Simulation summary

The point defect S$_{\mathrm{N}}$ (site 3 of 4) in Y$_3$Sc$_4$N$_7$ [Immm, orthorhombic] (1 of 14 replaced) was studied in hybrid DFT (HSE06), where its calculated largest spacing between adjacent energy levels near the Fermi level equals 0.999 eV and its calculated energy gap between occupied and unoccupied states equals 0.000 eV.
Within RS-DDH, the point defect Zr$_{\mathrm{Cu}}$ in copper(I) tetracyanoborate [P-43m, cubic] (1 of 4 replaced) is found to have a calculated largest spacing between adjacent energy levels near the Fermi level of 2.753 eV, a total magnetization of the cell of 1 Bohr magnetons and a maximum local spin moment of 0.385 Bohr magnetons.
Within r2SCAN+D3(BJ), the point defect Al$_{\mathrm{Hg}}$ in mercuric oxide [C2/c, monoclinic] (1 of 18 replaced) is found to have a calculated largest spacing between adjacent energy levels near the Fermi level of 1.274 eV and a calculated energy gap between occupied and unoccupied states of 0.000 eV. As measured, undoped HgO (Pnma) has a band gap of 1.9 eV (powder).
Within hybrid DFT (HSE06), a neutral Al-on-In antisite (site 2 of 2) in InAl2N3 [R3] (24-atom cell) is found to have a calculated largest spacing between adjacent energy levels near the Fermi level of 3.305 eV and a calculated energy gap between occupied and unoccupied states of 3.305 eV.
Within DD-RSH-CAM, the point defect Ga$_{\mathrm{N}}$ in pyrite-type SiN$_2$ (1 of 32 replaced) is found to have a calculated largest spacing between adjacent energy levels near the Fermi level of 2.429 eV, a calculated energy gap between occupied and unoccupied states of 2.259 eV, a total magnetization of the cell of 2 Bohr magnetons and a maximum local spin moment of 0.155 Bohr magnetons.
Se substituting for Te (next to 6 Pb) in Pb2SnSTe2 [P3m1] (1 in 8) was studied in r2SCAN+rVV10 (remark: doubtful: the cells may differ in a second way, such as a distortion that only some of them made, so their differences needn't come from the stated change), where its calculated largest spacing between adjacent energy levels near the Fermi level equals 0.310 eV and its calculated energy gap between occupied and unoccupied states equals 0.310 eV.
The point defect Sb$_{\mathrm{As}}$ (site 3 of 6) in InGa$_7$P$_2$As$_6$ [Cm, monoclinic] (1 of 12 replaced) was studied in hybrid DFT (HSE06), where its calculated largest spacing between adjacent energy levels near the Fermi level equals 1.054 eV and its calculated energy gap between occupied and unoccupied states equals 1.054 eV.
Within DFT (r2SCAN), the point defect Sb$_{\mathrm{Ta}}$ in tantalum pentoxide [Pmmn, orthorhombic] (x_Sb = 12.5%) is found to have a calculated largest spacing between adjacent energy levels near the Fermi level of 2.745 eV and a calculated energy gap between occupied and unoccupied states of 2.745 eV. Experiment gives undoped Ta2O5 (phase not stated) a band gap of 3.9 eV.
Within DFT (PBEsol), perovskite sodium uranate(V) is found to have a calculated largest spacing between adjacent energy levels near the Fermi level of 2.213 eV and a calculated energy gap between occupied and unoccupied states of 0.260 eV.
La$_2$ZrO$_5$ [Cmcm, orthorhombic] was studied in r2SCAN+rVV10, where its calculated largest spacing between adjacent energy levels near the Fermi level equals 3.901 eV and its calculated energy gap between occupied and unoccupied states equals 3.901 eV.
The point defect Ga$_{\mathrm{Zn}}$ (site 2 of 2) in MgZn$_2$O$_3$ [P-3m1, trigonal] (1 of 16 replaced) was studied in SG4, where its calculated largest spacing between adjacent energy levels near the Fermi level equals 1.298 eV and its calculated energy gap between occupied and unoccupied states equals 0.000 eV. In the lab, MgZn2O3 (alloy, P63mc) shows a band gap of 3.99 eV (film, optical transmission).
Within rMS-RPBEl, ZnPbF$_6$ [R-3, rhombohedral] is found to have a calculated largest spacing between adjacent energy levels near the Fermi level of 3.776 eV and a calculated energy gap between occupied and unoccupied states of 2.232 eV.
Within B1WC, copper zinc silicon sulfide [Pmn2$_1$, orthorhombic] is found to have a calculated largest spacing between adjacent energy levels near the Fermi level of 2.522 eV and a calculated energy gap between occupied and unoccupied states of 2.522 eV. Experiment gives it a band gap of 2.97 eV (wurtz-stannite, 300 K, indirect).
Ag$_4$Te$_{11}$SI$_4$ [P1, triclinic] (dopant pair: middle) was studied in DD-RSH-CAM, where its calculated largest spacing between adjacent energy levels near the Fermi level equals 1.816 eV and its calculated energy gap between occupied and unoccupied states equals 1.816 eV.
Within DFT (PBEsol), the point defect Te$_{\mathrm{Cd}}$[0] (site 3 of 3) in Cd$_5$ZnSe$_5$Te [P3, trigonal] (36-atom supercell) (remark: doubtful) is found to have a calculated largest spacing between adjacent energy levels near the Fermi level of 0.367 eV.
The point defect P$_{\mathrm{O}}$ (6-fold site) in Sr$_6$ZrO$_8$ [Fm-3m, cubic] (x_P = 12.5%) was studied in hybrid DFT (HSE06), where its calculated largest spacing between adjacent energy levels near the Fermi level equals 2.497 eV, its calculated energy gap between occupied and unoccupied states equals 0.714 eV, its total magnetization of the cell equals 1 Bohr magnetons and its maximum local spin moment equals 0.346 Bohr magnetons.
A neutral P vacancy (site 2 of 2) in Cd2P2O7 [P-1] (44-atom cell) was studied in DD-RSH-CAM, where its calculated largest spacing between adjacent energy levels near the Fermi level equals 6.299 eV, its calculated energy gap between occupied and unoccupied states equals 6.299 eV, its total magnetization of the cell equals 3 Bohr magnetons and its maximum local spin moment equals 0.918 Bohr magnetons.
Within DFT (PBEsol), a neutral I interstitial in AgTlI2 [I4/mcm] (32-atom cell) (remark: doubtful) is found to have a calculated largest spacing between adjacent energy levels near the Fermi level of 0.466 eV.
The point defect Ge$_{\mathrm{B}}$ in magnesium boron nitride [P6$_3$/mmc, hexagonal] (1 of 8 replaced) was studied in DFT-LDA (remark: doubtful: the moment doesn't fit the electron count, so bands are partly filled on this k-mesh), where its calculated largest spacing between adjacent energy levels near the Fermi level equals 0.648 eV and its calculated energy gap between occupied and unoccupied states equals 0.000 eV.
Within hybrid DFT (HSE06), TiGe$_3$O$_8$ [Pmmm, orthorhombic] is found to have a calculated largest spacing between adjacent energy levels near the Fermi level of 3.131 eV and a calculated energy gap between occupied and unoccupied states of 3.131 eV.
The point defect F$_{\mathrm{O}}$ (site 1 of 2) in Mn$_2$InTaO$_6$ [R3, rhombohedral] (1 of 24 replaced) was studied in r2SCAN+rVV10, where its calculated largest spacing between adjacent energy levels near the Fermi level equals 1.395 eV and its calculated energy gap between occupied and unoccupied states equals 0.000 eV.
Ge$_5$SSe$_3$Te [R3m, rhombohedral] was studied in BEEF-vdW, where its calculated largest spacing between adjacent energy levels near the Fermi level equals 0.372 eV and its calculated energy gap between occupied and unoccupied states equals 0.372 eV.
Within DFT (PBEsol), the point defect Sb$_{\mathrm{Bi}}$ in LiSc$_2$BiO$_6$ [R3, rhombohedral] (x_Sb = 14.3%) (remark: doubtful: the cell isn't fully relaxed) is found to have a calculated largest spacing between adjacent energy levels near the Fermi level of 2.053 eV and a calculated energy gap between occupied and unoccupied states of 2.053 eV.
Within DFT (r2SCAN), the point defect Cl$_{\mathrm{Se}}$ in a sheet of tin diselenide (1 of 24 replaced) is found to have a calculated largest spacing between adjacent energy levels near the Fermi level of 1.071 eV and a calculated energy gap between occupied and unoccupied states of 0.000 eV.